Computed values

Measurements on GaAl2N3 (alloy, P63mc) find a band gap of 4.87 eV (film, optical transmittance and reflectance). Calculations on GaAl2N3 (space group I4/mmm) (at 10 GPa) with GGA-PBEsol yield a theoretical minimum direct energy gap of 3.781 eV.